Calculated properties

Crystal, Symmetry, Functional, Result, measured
CsTlOF2, Cmc21, HSE06 hybrid DFT, theoretical direct band gap 3.91 eV; density ρ 6.05 g/cm³, -
NaCuHf2Se5, "Cmcm, orthorhombic", HSE06 hybrid DFT, theoretical direct band gap 1.31 eV; density ρ 6.42 g/cm³; energy above the lowest-energy combination of other phases -2 meV per atom, -
AgPdCrF6, P42nm, r2SCAN+U, theoretical direct band gap 1.03 eV, -
BeB2O3F2, "R3, rhombohedral", r2SCAN meta-GGA, theoretical direct band gap 8.63 eV, -
BaCdF4, Cmc21, r2SCAN0, theoretical direct band gap 7.53 eV; density ρ 5.32 g/cm³; energy above the lowest-energy combination of other phases 35 meV per atom, -
BaSrI3, "Cc, monoclinic", r2SCAN+rVV10, theoretical direct band gap 0.69 eV, -
BaCdAsF, P4/nmm, HSE06 hybrid DFT, theoretical direct band gap 1.65 eV; density ρ 6.05 g/cm³; energy above the lowest-energy combination of other phases -5 meV per atom, -
Na2LaAcO4, P21/m, HSE06 hybrid DFT, theoretical direct band gap 4.32 eV, -
Sr3La2Al2O9, "I4/mmm, tetragonal", HSE06 hybrid DFT, theoretical direct band gap 4.28 eV, -
Cu2PdCl4, "P-1, triclinic", HSEsol, theoretical direct band gap 1.81 eV; density ρ 4.34 g/cm³; energy above the lowest-energy combination of other phases 44 meV per atom, -
BaPd4Se6, "C2/m, monoclinic", HSE06 hybrid DFT, theoretical direct band gap 0.69 eV, -
Mn5AlTe8, P3m1, HSE06 hybrid DFT, theoretical direct band gap 0.44 eV, -
Li2BaTiSe4, "Fddd, orthorhombic", GGA-PBE, theoretical direct band gap 1.50 eV, -
Ba2CuAlS4, "Fddd, orthorhombic", HSE06 hybrid DFT, theoretical direct band gap 3.29 eV; density ρ 4.14 g/cm³; energy above the lowest-energy combination of other phases 46 meV per atom, -
NaAsS2, "P21/c, monoclinic", HSE06 hybrid DFT, theoretical direct band gap 2.13 eV, band gap 2.23 eV
sodium trisilicate, "C2/c, monoclinic", HSE06 hybrid DFT, theoretical direct band gap 6.82 eV, -
SrSnN2, R-3m, PBE0, theoretical direct band gap 2.95 eV; density ρ 6.84 g/cm³, -
Ca2V3O7, "P1, triclinic", r2SCAN+U, theoretical direct band gap 0.86 eV, -
Fr4Sn2S5, "P-1, triclinic", HSE06 hybrid DFT, theoretical direct band gap 3.03 eV, -
SrCa5Sn3, "P3m1, trigonal", HSE06 hybrid DFT, theoretical direct band gap 0.95 eV, -
orthorhombic sodium perchlorate, -, HSE06 hybrid DFT, theoretical direct band gap 8.11 eV; density ρ 2.44 g/cm³; energy above the lowest-energy combination of other phases 99 meV per atom, density 2.52 g/cm³ (298 K)
Cu2ZnAl2Te5, "C2, monoclinic", HSE06 hybrid DFT, theoretical direct band gap 2.11 eV, -
NbTe2Br2, "C2/m, monoclinic", HSE06 hybrid DFT, theoretical direct band gap 0.88 eV, -
Cd3Mn2O5, C2/m, r2SCAN+U, theoretical direct band gap 0.35 eV, -